Simulation summary

EAM (force field) predicts that Ta₄CuNi₂ (Cmmm) has a speed of sound (shear waves, polycrystal) of 1.546 km/s and an elastic-constant Debye temperature TD of 211.1 K.
revTPSS predicts that MgBeGe₂As₄ (I4̄) (fixed MgBeGe₂P₄ cell) has a calculated lowest direct bandgap of 0.925 eV.
AM05 predicts that Ti₂Cr (Cmcm) has a mean density of states in a window of roughly ±0.2 eV centred on EF of 1.412 states/eV per atom.
DFT (PBEsol) predicts that Ta4AlW5 (P4/mmm) (+1% biaxial strain in the (001) plane) (remark: without LO-TO splitting) has a highest phonon wavenumber at q = 0 (without LO–TO splitting) of 344 cm-1.
r2SCAN meta-GGA predicts that Zr2Nb2Pd (I4/mmm) has a lattice parameter a of 3.364 Å, a unit-cell edge length c of 16.84 Å, a calculated density of 8.271 g cm⁻³ and a mean NN distance of 2.873 Å.
MACE-MPA-0 (machine-learned potential) predicts that BaSr2ZnTe4 (P2/m) has a lowest optical phonon frequency at Γ (imaginary shown as negative) of -52.06 cm-1.
MS1 predicts that CoRhAg₂Te₈ (C2/m) has a volume of 25.5 Å^3/atom.
r2SCAN meta-GGA predicts that ordered NaMg₀.₅Hg₀.₅F₃ (R3) (uniaxially strained by +0.5% along [11̄00]) has a lattice parameter a of 5.636 Å, a unit-cell edge length c of 14.50 Å, a calculated density of 4.822 g cm⁻³, a mean NN distance of 2.073 Å, a minimum first-shell distance around Na of 2.221 Å and a largest Na–ligand distance in the first coordination shell of 2.378 Å.
r2SCAN+D3(BJ) predicts that BaAlAgGe2 (I-4m2) has a formation enthalpy of -0.39 eV/atom.
HSE06 hybrid DFT gives ordered GeS₀.₅Se₀.₂₅Te₀.₂₅ (P4mm) a calculated lowest direct bandgap of 0.660 eV and a directional harmonic mean hole mass ⟨1/mh*⟩⁻¹ of 0.119 m₀.
HISS predicts that tetragonal ZnP₂ (uniaxially strained by -1.5% along [001]) has a calculated lowest direct bandgap of 2.460 eV. As measured, unstrained ZnP2 (P43212) has a smallest direct gap of 2.46 eV (at an unstated temperature).
WC predicts that ordered Zn₀.₅Cd₀.₅S (P4̄m2) (remark: doubtful: it includes the strain energy of another functional's geometry) has a ΔE_mix vs. F4̄3m ZnS and F4̄3m CdS of 15.80 meV/atom.